First-principles data

- AuGaTeSe (space group Cc, no. 9): r2SCAN's bands fitted to HSE06's (with spin-orbit coupling) band gap used in the calculation (HSE06 with spin-orbit coupling) 1.85 eV
- calcium niobium oxide (Ca4Nb2O9) (space group P-3c1, no. 165): DFT-r2SCAN enthalpy of formation -3.24 eV per atom
- Mg3NiO4 (space group Pm-3m), transition: Néel: r2SCAN linear response Néel temperature in the mean-field approximation (linear response) 666 K, paramagnetic Curie temperature θp from linear-response theory -681 K, magnon band width W_mag (linear-response method) 196 meV, linear-response magnon speed 72.0 km s⁻¹
- actinium bismuth telluride (Ac3Bi2Te) (space group Immm, no. 71): DFT-PBEsol bulk modulus B 52 GPa
- CClF3 (space group Cmc21, no. 36): BSE on r2SCAN linear dichroism at the C 1s absorption edge 21.10 Mb, energy of the first C K-edge peak below the conduction band minimum (BSE) 7.2 eV
- VSbO5 (space group C2/c), temperature: 300: DFT-HSE06 κL along the highest-κL direction (BTE, HSE06, 300 K) 5.38 W/mK, orientation-averaged phonon thermal conductivity at 300 K excluding phonon-isotope scattering (BTE with the HSE06 hybrid functional) 4.27 W/mK, four-phonon scattering fraction for heat-carrying phonons at 300 K (BTE, HSE06) 27.4 %, MFP below which phonons contribute 50% of κ_lat at 300 K (HSE06, BTE) 9.7 nm, BTE-calculated a-axis lattice thermal conductivity κL at T = 300 K at the HSE06 level 4.33 W/mK, BTE-calculated LTC along the b axis at 300 K using HSE06 3.26 W/mK
- Be2GeSiAs4 (space group I-4, no. 82), (101) surface: DFT-r2SCAN surface formation energy 1.02 J/m²
- Bi2Sb2S3 (space group R-3m, no. 166), (10-17) surface: r2SCAN+rVV10 surface formation energy 0.60 J/m²
- potassium magnesium phosphide (KMgP) (space group P4/nmm, no. 129): DFT-HSE06 κL along the highest-κL direction (BTE, HSE06, 300 K) 5.61 W/mK
- LuSc(BO3)2 (space group R-3): DFT-r2SCAN enthalpy of formation -3.30 eV per atom
- zinc aluminum rhodium oxide (Zn3AlRhO6) (space group R3m, no. 160): DFT-r2SCAN bulk modulus B 188 GPa
- LiGdSb2 (space group P4/nmm): r2SCAN, with independent particles imaginary refractive index k of the film at 365 nm 2.23, film RI at 365 nm 2.68
- CsCl-type TiTc, (221) surface: DFT-r2SCAN surface formation energy 2.88 J/m²
- intermetallic Nd2MnGa6 (space group Fm-3m, no. 225): DFT-r2SCAN (remark: 4f moments left out) magnetic moment 0.30 μB/atom
- TlSe-type InGaTe2: r2SCAN+rVV10 transport spin polarisation Pt (negative for minority spin) 0.00 %, Fermi velocity (RMS average) 2.76 10⁵ m/s, lowest plasma frequency ωp along any direction 0.39 eV, product of bulk resistivity and electron mean free path 429.8 10⁻¹⁶ Ω m², resistivity–mean free path product along the most favorable axis 336.0 10⁻¹⁶ Ω m², ρλ along the worst axis 972.4 10⁻¹⁶ Ω m²
- Zr2CoGa8 (space group P4/mmm): DFT-r2SCAN Fermi velocity (RMS average) 6.54 10⁵ m/s, plasma frequency ωp along a 5.61 eV, ωp,b 5.61 eV, ωp,c 3.31 eV
- Ni6AlSi (space group P4/mmm): DFT-r2SCAN maximum on-site magnetic moment 0.27 Bohr magnetons, saturation magnetization 0.17 T, Fermi-level spin polarization magnitude 72 %, energy advantage of parallel spin alignment over the best alternative arrangement 12 meV per magnetic atom
- calcium iron oxide (Ca2Fe7O11) (space group C2/m, no. 12): r2SCAN+U average volume per atom 10.7 Å³ per atom
- SrCaLaBiO6 (space group Pc, no. 7): DFT-r2SCAN crystallographic density Dx 6.37 g/cm3, ΔE vs. competing phases -24 meV/atom, cohesive energy per atom 5.36 eV per atom
- intermetallic Sc2CuGa3 (space group Pmm2, no. 25): DFT-r2SCAN crystallographic density Dx 5.90 g/cm3, ΔE vs. competing phases 31 meV/atom, cohesive energy per atom 4.01 eV per atom, density of states at the Fermi level 0.58 per eV per atom
- strontium lanthanum oxide (Sr2La2O5) (space group Cmce, no. 64): Boltzmann equation in r2SCAN r2SCAN BTE coherent share of κ_lat at 300 K 25.07 %, max-to-min anisotropy ratio of the phonon thermal conductivity at 300 K from r²SCAN BTE calculations 1.22, worst-direction phonon thermal conductivity kph at 300 K (Boltzmann transport, r2SCAN) 1.88 W/mK, average relative linewidth ⟨Γ/ω⟩ at 300 K from the r2SCAN phonon Boltzmann equation 4.71 %, mean phonon thermal conductivity at 300 K calculated with the r2SCAN functional 2.15 W/mK
- strontium yttrium oxide (SrY2O2) (space group I4/mmm, no. 139), (001) surface: DFT-PBEsol surface formation energy 0.64 J/m²
- Y5SbTe4 (space group I4/mmm, no. 139): r2SCAN+rVV10 crystallographic density Dx 6.13 g/cm3, ΔE vs. competing phases 22 meV/atom, cohesive energy per atom 4.99 eV per atom, density of states at the Fermi level 0.45 per eV per atom
- intermetallic RhCu2Ga7 (space group P4/mnc, no. 128), (101) surface: DFT-r2SCAN E_vac − EF 4.17 eV
- Pr2W3O12 (space group C2/c): DFT-HSE06 (remark: 4f levels left out) calculated smallest direct gap 5.40 eV
- intermetallic Ti3Ru (space group Immm, no. 71): linear response in r2SCAN electron-phonon mass enhancement parameter λ at the r2SCAN level, after any spin-orbit coupling correction 0.69
- zirconium titanium sulfide (ZrTiS6) (space group Pm, no. 6): r2SCAN+rVV10, without spin-orbit coupling, over all directions average electron effective mass 1.00 m₀
- columbite MgNb2O6, compare: mixture: RPBE V0 (RPBE) 12.03 Å³ per atom, energy of formation E_f at the RPBE level -2.571 eV per atom [experiment: volume = 11.31 Å³/atom (diffraction), formation enthalpy = -2576 kJ/mol (powder, DSC heat of reaction of MgO with Nb2O5)]
- tin vanadium oxide (SnV4O12) (space group P-1, no. 2): r2SCAN+rVV10 crystallographic density Dx 4.28 g/cm3, ΔE vs. competing phases 33 meV/atom, cohesive energy per atom 5.75 eV per atom
- terbium iron gallium carbide (Tb2Fe14Ga3C2) (space group C2/m, no. 12): DFT-r2SCAN bulk modulus B 134 GPa
- Mg3TeSe2 (space group Cc, no. 9), temperature: 300, grain: 20, mass of: Mg, mass: 79.0: Boltzmann equation in r2SCAN, with Mg's mass set to 79 share of κ_lat due to interband phonon tunnelling at 300 K (r2SCAN, Boltzmann equation, mass substitution on one element) 2.15 %, 4-phonon to total scattering rate ratio τ_4ph⁻¹/τ_tot⁻¹ for heat-carrying modes with one element's mass rescaled (phonon BTE, r2SCAN, 300 K) 12.4 %, phonon MFP at 50% κL accumulation at 300 K from the r2SCAN BTE with the atomic mass of one element modified 89.9 nm, BTE-calculated LTC along the a axis at 300 K using r2SCAN with one element assigned a different mass 7.78 W/mK, b-direction κph at 300 K from the Peierls–Boltzmann equation at the r²SCAN level, with one element assigned a different atomic mass 6.95 W/mK, c-axis lattice thermal conductivity at 300 K from the Boltzmann transport equation in r2SCAN with the atomic mass of one element altered 7.97 W/mK
- rubidium erbium copper sulfide (RbEr2CuS4) (space group Cmcm, no. 63): an optimally tuned hybrid (PBE-based) (remark: 4f levels left out) calculated lowest direct band gap minus fundamental band gap from the optimally tuned hybrid 0.17 eV, tuned short-range exact-exchange mixing parameter 34.1 %, spread Ω of the Wannier function used in the optimal tuning 2.26 Å²